Simulation summary

cubic inverse perovskite Sr3GeO | r²SCANh | volume: 25.6 Å³ per atom [observed: Sr3GeO (Pnma): volume = 25.73 Å³/atom (diffraction)]
Zr3Ti6CN2 in C2/m | PET-MAD-S 1.6 (machine-learned potential) | energy of formation: -0.93 eV per atom
NbCuRhAl in P4mm | PET-MAD-S 1.6 (machine-learned potential) | energy of formation: -0.44 eV per atom
CdI2-type hafnium disulfide, at 1 GPa | r²SCAN+D3(BJ) (remark: without LO-TO splitting) | top optical phonon: 345 cm⁻¹ [observed: HfS2 (P-3m1) at ambient pressure: highest zone-centre phonon = 336 cm⁻¹ (single crystal, Raman scattering)]
Zr2Nb2CN3 in P4mm | PET-OMAD-S (machine-learned potential) | shear modulus (Hill average): 144.7 GPa | Young's modulus (Hill average): 362.6 GPa | elastic constant C11: 442.4 GPa | elastic constant C12: 225.9 GPa | elastic constant C13: 90.81 GPa | elastic constant C33: 506.9 GPa
2H-tungsten disulfide, +2.25% shear strain between [0001] and [1-100] | optB88-vdW | lowest optical phonon at the zone centre (negative if imaginary): 23.96 cm⁻¹
SnGe5 in Imm2, +4.5% biaxial strain in the (010) plane | vdW-DF3-opt1 | density of states within about 0.2 eV of the Fermi level: 0.086 states/eV per atom
Ti2PtNiCu2Al2 in P-4m2 | SevenNet-0 (machine-learned potential) (remark: without LO-TO splitting) | top optical phonon: 274 cm⁻¹
In3Sn in Pm-3m | PBEsol | lowest optical phonon at the zone centre (negative if imaginary): 42.93 cm⁻¹
ZnLaYAl in F-43m | MACE-MPA-0 (machine-learned potential) | longitudinal speed of sound in a polycrystal: 4.206 km/s | transverse speed of sound in a polycrystal: 2.391 km/s | elastic Debye temperature: 269.8 K
AgCuAl4 in P4/mmm | r2SCAN | volume: 17.1 Å³ per atom
CdI2-type silicon disulfide in P-3m1, +1% uniaxial strain along [11-20] | rVV10 | lowest optical phonon at the zone centre (negative if imaginary): 219.6 cm⁻¹